Computed values

Fe₃PtPdNi in Amm2, #38 by MACE-MPA-0 (machine-learned potential) => formation energy -0.11 eV per atom
ordered W₀.₅Mo₀.₅Se₂ in Cm, #8, atomically thin sheet, 2-layer-thick film by PBE+D3(BJ) => theoretical smallest direct gap 1.361 eV; vs experiment: bulk W0.5Mo0.5Se2 (alloy, P63/mmc): smallest direct gap = 1.6 eV (80 K, reflectance)
Ta₃Nb₂Si₂C₃ in Imm2, #44 by PET-MAD-S 1.6 (machine-learned potential) => formation energy -0.26 eV per atom
wurtzite GaN in P63mc, (10-10) surface, 11.2 Å film by HSE06@PBE => electron affinity 3.87 eV; vs experiment: electron affinity = 4.06 eV ((10-10) face, scanning tunnelling spectroscopy in vacuum)
Mn2V2O7 in C2/m by r2SCAN+rVV10 => largest spin moment on one atom 3.829 μB; vs experiment: Mn2V2O7 (alpha, triclinic, P-1): ordered moment = 5.19 μB (single crystal, for Mn, 4 K, single-crystal neutron diffraction refinement)
Hf₃Ti₂MoN₆ in Pm, #6 by rSCAN => density of states within about 0.4 eV of the Fermi level 0.365 states/eV per atom
ordered LiGa₀.₅Al₀.₅Ge in R3m, #160, neutral gallium self-interstitial, calculated in a cell of 24 atoms by DFT (PBE) => largest shift of a host atom 0.124 Å
InAlO3 in Imma by SevenNet-l3i5+D3(BJ) (machine-learned potential) => bulk modulus 182 GPa